* NbScSi (I4/mmm, #139), neutral antisite Sc on the Nb sublattice (Sc_Nb), 30-atom cell: DFT (r2SCAN) average nearest-neighbor outward relaxation at the defect site 0.055 Å, maximum host-atom displacement 0.100 Å
* CoC4N2H8O4 (C2/m, #12), neutral H interstitial (H_i), 38-atom cell: r2SCAN+D3(BJ) total spin moment m_s of the cell 5 Bohr magnetons, max. atomic spin moment m_s 2.569 Bohr magnetons
* Hf2NbSi8Ti (C222, #21), neutral Si-site vacancy (V_Si) (next to 2 Hf, 9 Si and 3 Ti), 36-atom cell: DFT (PBEsol) electronic density of states near the Fermi level (within about 0.4 eV) 0.372 states/eV per atom
* Cd2SSe (I-42d), (110) surface, 4.2 Å film: PET-OMAD-S+D3(BJ) (machine-learned potential) surface energy 0.53 J m-2
* Co3Cr (I4/mmm, #139), (100) slab, 3.5 Å film: DFT (r2SCAN) surface energy 2.04 J m-2
* Lu2O7Si2 (C2/m, #12), Se at the Si position (Se_Si), 1 in 6: hybrid DFT (HSE06) computed largest spacing between adjacent energy levels near the Fermi level 5.433 eV, computed HOMO-LUMO energy gap ΔE_HL 5.433 eV; vs experiment: undoped Lu2O7Si2 (C2/m): optical gap 7.15 eV (10 K, exciton peak in synchrotron VUV luminescence excitation)
* MnRu2As (P4/mmm), neutral H interstitial, 32-atom cell: BEEF-vdW electronic density of states near the Fermi level (within about 0.4 eV) 0.611 states/eV per atom, spin polarisation near the Fermi level 52.00 %, total spin moment m_s of the cell 30.63 Bohr magnetons, max. atomic spin moment m_s 3.325 Bohr magnetons
* AgInSSe (I212121): MS1 computed largest spacing between adjacent energy levels near the Fermi level 0.562 eV, computed HOMO-LUMO energy gap ΔE_HL 0.562 eV
* YbIn (Pm-3m), neutral He interstitial, 32-atom cell, from the pure elements: SG4 (remark: doubtful: it includes the strain energy of another functional's geometry) energy of formation 1.41 eV
* MnCo4 (I4/m): DFT (r2SCAN) lattice parameter a 5.551 Å, cell parameter along the c axis 3.716 Å, density ρ 8.432 g/cc, avg. NN distance r_NN 2.431 Å, minimum distance between any two atoms 2.410 Å
* Lu2O5Zr, (001) film, about 11 Å thick (on the ordered crystal's own axes): MS1 CBM depth below vacuum 1.15 eV
* ordered Sn0.5Ge0.5Se2 (P-42c, #112): hybrid DFT (HSE06) formation energy from the elements -0.33 eV atom⁻¹
* Sc2ZrN3 (P-3m1), (10-10) surface, 5.5 Å film: r2SCAN+SOC (remark: doubtful: it includes the strain energy of another functional's geometry) surface energy 2.84 J m-2
* CoNiSi2Yb (F222, #22): TM (remark: 4f moments left out) net magnetic moment μ 0.09 μB per atom
* ordered Cd0.75Zn0.25S0.5Te0.5 (Pm, #6), I at the S position (I_S) (next to 4 Cd), 1 in 8: DFT (r2SCAN) energy of substitution 1.49 eV
* Pd4Ni2Ge2Si (Amm2): DFT (r2SCAN) electronic density of states near the Fermi level (within about 0.4 eV) 0.268 states/eV per atom
* Cu3Fe4LaO12 (Im-3, #204): DFT (PBEsol) electronic density of states near the Fermi level (within about 0.4 eV) 0.569 states/eV per atom, spin polarisation near the Fermi level -23.69 %, max. atomic spin moment m_s 2.272 Bohr magnetons; vs experiment: ordered moment 4 μB (for Fe, 50 K, neutron powder diffraction)
* TiTaAlC (P-6m2), neutral Ta-on-Al antisite (next to 6 Al and 6 Ta), 32-atom cell: DFT (r2SCAN) electronic density of states near the Fermi level (within about 0.4 eV) 0.381 states/eV per atom
* CoFe2MnNi2 (P4mm, #99), (110) slab, 3.5 Å film: DFT (PBEsol) electronic density of states near the Fermi level (within about 0.2 eV) 1.230 states/eV per atom, spin polarisation near the Fermi level -54.26 %, max. atomic spin moment m_s 3.679 Bohr magnetons
* OSrY (P-1, #2), neutral O-site vacancy (V_O) (site 1 of 2), 36-atom cell: HSE12s electronic density of states near the Fermi level (within about 0.4 eV) 0.645 states/eV per atom
* TbIr2Si2 (P4/nmm), (100) surface, 6.1 Å film: DFT (PBEsol) avg. NN distance r_NN 2.485 Å, film thickness measured between the outermost atomic centers 4.290 Å, minimum distance between any two atoms 2.337 Å
* AcClO (P4/nmm, #129), neutral O-site vacancy (V_O), 24-atom cell, from the pure elements: hybrid DFT (HSE06) (remark: doubtful: it includes the strain energy of another functional's geometry) energy of formation 6.77 eV
* Au2Nb3 (I4/mmm, #139), Ga at the Au position (Ga_Au), 1 in 10: DFT (r2SCAN) energy of substitution -0.02 eV
* HfLa2O5 (Cmcm, #63), neutral Hf-site vacancy (V_Hf), 48-atom cell, from the pure elements: hybrid DFT (HSE06) (remark: doubtful: it includes the strain energy of another functional's geometry) energy of formation 17.95 eV